First-principles data

TiNb3Ru4 (P4/mmm), -1.2% biaxial strain in the (001) plane by DFT (PBEsol) → density of states within about 0.2 eV of the Fermi energy 1.169 states/eV per atom
SnMgSeTe (P3m1, No. 156), fixed PbMgSeTe cell by GLLB-SC → theoretical band gap 1.0 eV
sulvanite-type Cu3NbS4 (P-43m) by PET-OMat-S (machine-learned potential) → mean atomic volume 21 A^3/atom [experimental value: volume = 20.80 Å³/atom (294 K, diffraction)]
TlF (Fm-3m) by HSE06@PBE → theoretical band gap 2.9 eV